DFT results

Q: What does PBEsol+SOC give for Ni₂PdAl (space group P4/mmm, tetragonal) (in the unit cell of PdPt₂Al)?
A: The net magnetic moment is 0.2 μB/atom.

Task: estimate the PET-OMat-S (machine-learned potential) result for V₂Ni₅Pd₅ (space group Pmmm, orthorhombic).
Answer: formation energy -0.2 eV/atom

Q: What does PET-MAD-S 1.6+D3(BJ) (machine-learned potential) give for W₄S₃Se₅ (space group Pm, monoclinic) ((001) in-plane biaxial strain of -0.8%)?
A: The energy relative to the unstrained cell is 2.084 meV/atom and the mean in-plane stress, positive in tension is -2.136 GPa.

Task: estimate the WC result for Sc4CAs2 (space group I4/mmm).
Answer: volume 18 Å³/atom

Task: estimate the GGA-PBEsol result for UAuP2 (space group I4/mmm).
Answer: density of states within about 0.2 eV of the Fermi level 1.409 states/eV per atom and spin polarisation near the Fermi level 11.21 %

Q: What does PBEsol+SOC give for YPtPdIn (space group P6₃mc, hexagonal)?
A: The computed band gap is 0.0 eV.

Task: estimate the GGA-PBEsol result for Co₃Al₂Si (space group P4/mmm, tetragonal) (moments aligned ferromagnetically).
Answer: net magnetic moment 0.2 μB/atom

Task: estimate the GGA-PBEsol result for Pb₃ZnTaNbO₉ (space group P3m1, trigonal).
Answer: computed smallest direct gap 2.932 eV

Task: estimate the r²SCAN result for NaScTi2O6 (space group R3) (remark: doubtful).
Answer: mean electron effective mass 1.64 m_e

Q: What does HSE give for Sr₂HfPtO₆ (space group Fm-3m, cubic)?
A: The formation energy is -2.6 eV/atom.

Task: estimate the HSE06+D3 result for Ca2SOCl2 (space group C2).
Answer: lattice constant a 7.093 Å, lattice constant b 4.370 Å, lattice constant c 8.930 Å, density 2.389 g/cm³, mean distance to the nearest neighbour 2.230 Å and β of the conventional cell 90.74 °

Q: What does HISS give for Ag2CuRu2 (space group I4/mmm)?
A: The computed band gap is 0.0 eV.

Task: estimate the PET-OMAD-S (machine-learned potential) result for Zr₆AlSi (space group P-6m2, hexagonal).
Answer: volume 20 Å³/atom

Task: estimate the PBE0 result for AlGa₃Te₃Se (space group Cm, monoclinic) (+1% biaxial strain in (001), no Poisson relaxation).
Answer: computed band gap 2.0 eV

Q: What does r²SCAN give for InAl₄As₄Sb (space group R3m, rhombohedral) ((0001) in-plane biaxial strain of -1%)?
A: The hole mass (harmonic mean over directions) is 0.269 m_e, the energy relative to the unstrained cell is 2.383 meV/atom and the mean in-plane stress, positive in tension is -1.522 GPa.

Task: estimate the r²SCAN result for Y₆N₅F (space group C2/m, monoclinic).
Answer: lattice constant a 6.007 Å, lattice constant b 10.40 Å, lattice constant c 5.997 Å, density 5.860 g/cm³, mean distance to the nearest neighbour 2.370 Å and β of the conventional cell 109.6 °

Q: What does GGA-PBEsol give for Ti6Al2O (space group P-3m1) (at 6 GPa)?
A: The computed band gap is 0.0 eV.

Task: estimate the GGA-PBEsol result for YTaBi₂O₈ (space group Immm, orthorhombic).
Answer: shear modulus (Hill average) 61.25 GPa, Young's modulus (Hill average) 161.9 GPa, highest zone-centre vibration of the computed cell 785.1 cm⁻¹, Poisson's ratio (Hill average) 0.322, longitudinal speed of sound in a polycrystal 5.410 km/s and transverse speed of sound in a polycrystal 2.775 km/s

Q: What does GGA-PBEsol give for Rb2TlBr3 (space group Immm)?
A: The bulk modulus is 16 GPa.

Task: estimate the GGA-PBEsol result for cubic CsPbBr₃.
Answer: volume 40 Å³/atom
Measurements on it find a volume of 40.45 Å³/atom (diffraction).

Task: estimate the optPBE-vdW result for ZrTi2PtSi4 (space group Pm) (+0.8% biaxial strain in the (001) plane).
Answer: density of states within about 0.2 eV of the Fermi level 0.520 states/eV per atom

Q: What does HSE12s give for RuAl2 (space group Fm-3m)?
A: The density of states within about 0.2 eV of the Fermi level is 0.338 states/eV per atom and the mean Fermi velocity is 9.565 10⁵ m/s.

Task: estimate the HSE result for ScAl2N3 (space group Amm2).
Answer: density 3.549 g/cm³, mean distance to the nearest neighbour 1.956 Å, lattice constant a 4.298 Å, lattice constant b 3.408 Å, lattice constant c 18.01 Å and mean distance from the Sc site to its 5 nearest neighbours 2.084 Å

Task: estimate the GGA-PBEsol result for Sc2CoGa (space group P4/mmm).
Answer: elastic constant C12 68.62 GPa, elastic constant C13 82.81 GPa, elastic constant C33 121.7 GPa, elastic constant C44 65.45 GPa, largest spin moment on one atom 0.732 μB and magnetocrystalline anisotropy (positive for an easy axis) 0.002 meV/atom

Q: What does AM05 give for TaNbAsO₇F (space group Amm2, orthorhombic) (in the unit cell of TaNbSbO₇F)?
A: The computed band gap is 0.0 eV.

Task: estimate the GGA-PBEsol result for ZnGa2SnO6 (space group R3) (+3% uniaxial strain along [11-20]).
Answer: mean electron effective mass 0.19 m_e

Task: estimate the M06-SX result for K₂ZnCdAs₂ (space group P-4m2, tetragonal).
Answer: computed band gap 0.8 eV

Q: What does MACE-MPA-0 (machine-learned potential) give for Mg2NaAlTe4 (space group I-42m) (remark: without LO-TO splitting)?
A: The highest zone-center phonon frequency is 287 cm-1.

Task: estimate the r2SCAN-L result for CoNi₄ (space group R-3m, rhombohedral) (uniaxial [0001] strain of +2.4%, laterally clamped).
Answer: net magnetic moment 0.9 μB/atom

Q: What does GGA-PBEsol give for Sr₂Ta₂O₇ (space group Cmc2₁, orthorhombic) (uniaxial [010] strain of +1.5%)?
A: The energy relative to the unstrained cell is 1.306 meV/atom and the uniaxial stress, positive in tension is 2.355 GPa.

Task: estimate the r²SCAN result for In5N2As2Sb (space group R3m) (-1% uniaxial strain along [0001]).
Answer: computed band gap 0.0 eV

Task: estimate the SOGGA result for RbAs₄N₃O₆ (space group P6/mmm, hexagonal).
Answer: hole mass (harmonic mean over directions) 2.019 m_e and median energy of the optical transitions 7.038 eV